| crystal | space group | system | theory | remark | result | experiment |
|---|---|---|---|---|---|---|
| trigonal intermetallic MnFe₂ | P3̄m1 | -1.5% biaxial strain in the (10-10) plane | PBEsol | - | calculated band gap 0.0 eV | - |
| trigonal indium aluminum phosphide In₅AlP₆ | P3m1 | - | PBEsol+D3(BJ) | - | lowest zone-centre optic mode frequency (negative when imaginary) 33.89 cm-1 | - |
| 1T'-TaTe₂ | C2/m | +1% uniaxial strain along [100] | PBE+D3(BJ) | - | V/N 25 Å^3/atom | unstrained TaTe2 (C2/m): volume 26.32 Å³/atom (diffraction) |
| trigonal RbLiSO | P3m1 | - | PBE | - | mass density 2.485 g/cm3; average nearest-neighbour interatomic distance 2.133 Å; unit cell dimension a 4.628 Å; lattice constant c 10.12 Å; average distance from the Rb site to the atoms in its nearest-neighbour shell 3.103 Å | - |
| Ca2TiBiO6 | Fm-3m | - | PBEsol | - | density of electronic states g(E) within roughly 0.2 eV on either side of the Fermi level 0.191 states/eV per atom | - |
| TaNbN2 | P-6m2 | +1% biaxial strain in the (0001) plane | PBE | - | out-of-plane strain normal to (0001) -0.515 % | - |
| Pb2SSe | R-3m | - | PET-MAD-S 1.6 (machine-learned potential) | - | V/N 28 Å^3/atom | - |
| hexagonal europium scandium copper arsenide EuScCu₁₂As₇ | P6̄ | - | PBE+U | - | magnetic moment 0.3 μB/atom | - |
| PdCoO₂ delafossite | - | - | MACE-MPA-0 (machine-learned potential) | - | V/N 11 Å^3/atom | - |
| hexagonal GeC | P6₃/mmc | at 1.5 GPa | rev-vdW-DF2 | - | V/N 15 Å^3/atom | - |
| orthorhombic zirconium aluminum nitride Zr₃AlN | Cmcm | -0.5% biaxial strain in the (001) plane | PBE | - | largest N–ligand distance in the first coordination shell 2.317 Å; out-of-plane strain normal to (001) 0.336 % | - |
| tetragonal barium indium tin oxide BaIn₂SnO₆ | P4/mmm | - | MACE-MPA-0 (machine-learned potential) | - | lowest zone-centre optic mode frequency (negative when imaginary) -195.7 cm-1 | - |
| orthorhombic BaSiN₂ | Cmce | +2% uniaxial strain along [010], other dimensions held | PBE | - | strain energy 1.998 meV per atom; uniaxial stress σ (positive in tension) 2.071 GPa | - |
| hexagonal CdSe | - | +3% uniaxial strain along [0001] | PBEsol | - | calculated Eg^dir 0.433 eV | unstrained CdSe (α, P63mc): band gap 1.74 eV (298 K) |
| BaTaO3 | Pm-3m | - | LDA | - | density of electronic states g(E) within roughly 0.2 eV on either side of the Fermi level 0.221 states/eV per atom | - |
| ZnSO4 | F-43m | at 4.5 GPa | PBEsol | - | unit cell dimension a 7.657 Å; mass density 2.389 g/cm3; average nearest-neighbour interatomic distance 1.523 Å; smallest first-neighbour distance of oxygen 1.456 Å; largest O–ligand distance in the first coordination shell 1.456 Å; relative volume variation -4.962 % | ZnSO4 (zinkosite, Pnma) at ambient pressure: density 3.883 g/cm³ (298 K) |
| trigonal Mo₂SSe₂Te | P3m1 | at 8 GPa | PBE+D3(BJ) | - | lowest zone-centre optic mode frequency (negative when imaginary) 50.47 cm-1 | - |
| rhombohedral lithium bismuth niobium oxide Li₂BiNbO₆ | R3̄ | -1% biaxial strain in the (0001) plane | PBE | - | calculated Eg^dir 1.572 eV | - |
| tetragonal sodium lanthanum gold oxide NaLaAu₄O₈ | I4̄ | - | PBEsol | - | mass density 9.550 g/cm3; average nearest-neighbour interatomic distance 2.076 Å; unit cell dimension a 6.087 Å; lattice constant c 10.12 Å; average Na-site bond length (8 nearest neighbors) 2.583 Å | - |
| L12 FeNi₃ | Pm3̄m | +1.5% uniaxial strain along [001] | r2SCAN | - | V/N 11 Å^3/atom | unstrained FeNi3 (Pm-3m): volume 11.14 Å³/atom (diffraction) |
| trigonal intermetallic MoIr | P3̄m1 | - | PBE | - | V/N 15 Å^3/atom | MoIr (Pmma): volume 14.64 Å³/atom (diffraction) |
| WMo2S6 | - | sheet, +1.6% biaxial strain in its plane | PBEsol | - | calculated band gap 1.5 eV | - |
| trigonal GePbCSn | P3m1 | - | PBEsol | doubtful: it includes the strain energy of another functional's geometry | ΔHf 0.7 eV atom⁻¹ | - |
| trigonal bismuth tantalum carbide BiTaC₂ | P3m1 | - | PBE+D3(BJ) | - | ΔHf 0.7 eV atom⁻¹ | - |